We ran optB86b-vdW on orthorhombic molybdenum borocarbide (Cmcm, no. 63) and found that its cell parameter a is 3.095 Å, its lattice constant b is 17.454 Å and its lattice parameter c is 3.064 Å. We ran PBEsol on C15 ZrCr2 (Fd-3m, no. 227) and found that its bulk modulus is 194 GPa. Measurements on it find a bulk modulus of 162 GPa (C15). When orthorhombic Tl3AsS4 (Pnma, no. 62) is calculated with revPBE (remark: it relaxed far from the starting structure), the theoretical direct band gap is 2.08 eV. Measurements on it find a band gap of 1.8 eV. When TmPt2 (Fd-3m) is calculated with rVV10 (remark: 4f moments left out), the net magnetic moment μ is 0.00 Bohr magnetons per atom. We ran revPBE on marcasite-type osmium diantimonide and found that its cell parameter a is 6.035 Å, its lattice constant b is 6.789 Å and its lattice parameter c is 3.270 Å. As measured, it has a = 5.938, b = 6.696, c = 3.204 Å (298 K, diffraction, on the paper's own axes). When tetragonal Cd12Ge17B8O58 (P-4, no. 81) (r2SCAN-optimized structure) is calculated with G0W0@HSE06, the theoretical direct band gap is 5.19 eV. We ran r2SCAN on monoclinic GdCd4O(BO3)3 (Cm, no. 8) and found that its cohesive energy (Ec) is 5.30 eV atom⁻¹. When C15 ZrMo2 is calculated with PET-OMat (a learned potential that was trained on PBE), at its own relaxed structure and not DFT's, the ΔEf is -0.13 eV atom⁻¹. In the lab, it shows a formation enthalpy of -17.4 kJ/mol (powder, high-temperature direct synthesis calorimetry). When pyrochlore Cd2Re2O7 is calculated with r2SCAN, the ΔEf is -1.55 eV atom⁻¹. When FeSi-type OsSi (P213) (on the r2SCAN structure) is calculated with G0W0 and the Wannier-Mott model, for the lowest exciton, which may be dark or indirect (remark: with the binding by the Wannier–Mott model), the theoretical optical band gap is 0.75 eV. When it is measured, the band gap is 0.34 eV (cubic FeSi type, 300 K). When marcasite-type iron diselenide (Pnnm, no. 58) is calculated with rVV10, the cell parameter a is 4.883 Å, the lattice constant b is 5.866 Å and the lattice parameter c is 3.643 Å. In experiments on it, a = 4.8, b = 5.782, c = 3.583 Å (diffraction, on the paper's own axes). When monoclinic K3GdF6 (P2_1/c, no. 14) is calculated with PBEsol (remark: the highest of several in any direction), the wavenumber of the LO mode at the zone centre is 432 cm-1. When catangasite (CTGS) is calculated with r2SCAN+D3, the electronic contribution to the dielectric constant is 3.28. When calcite-type gallium borate (R-3c, no. 167) (r2SCAN-optimized structure) is calculated with PBE0, the theoretical band-gap energy is 7.01 eV. We ran r2SCAN on Cu12Sb4S13 tetrahedrite and found that its ΔEf is -0.32 eV atom⁻¹. As measured, it has a formation enthalpy of -929.8 kJ/mol (powder, 298 K, EMF with a Cu+ solid electrolyte). We ran rev-vdW-DF2 on CaFe4Sb12 (Im-3) and found that its longitudinal velocity of sound is 4.50 km s⁻¹, its speed of sound (shear) is 2.57 km s⁻¹ and its Debye temperature (ΘD) is 298 K. When rock-salt silver(I) fluoride (Fm-3m, no. 225) is calculated with B3LYP, the cell parameter a is 5.055 Å. As measured, it has a = 4.92 Å (cF8). We ran LDA on hexagonal Pr3Ga3Ge2O10S3 (P-62c, no. 190) and found that its ΔEf is -2.35 eV atom⁻¹. We ran r2SCAN on fluorite zirconium dioxide and found that its cell parameter a is 5.089 Å. As measured, it has a = 5.07 Å (fluorite). When B20 iron monosilicide is calculated with vdW-DF-cx, the theoretical band-gap energy is 0.15 eV. In the lab, FeSi (P213) shows a band gap of 0.07 eV (cubic B20, single crystal, 10 K, infrared reflectivity with Kramers-Kronig analysis). We ran SCAN on monoclinic hydrogen trititanate (C2/m, no. 12) and found that its volume is 11.5 Å^3/atom. Measurements on it find a volume of 11.31 Å³/atom (300 K, diffraction). We ran HSE06+D3 on tetragonal La5Si3 (I4/mcm, no. 140) and found that its ΔEf is -0.76 eV atom⁻¹. We ran BLYP on cubic magnesium germanide and found that its electronic contribution to the dielectric constant is 17.0. In experiments on it, the electronic permittivity is 13.9. We ran PBE+D3 on NaOsO3 (Pnma) and found that its bulk modulus is 158 GPa. In the lab, it shows a bulk modulus of 152 GPa (orthorhombic perovskite, synchrotron XRD compression to 41 GPa).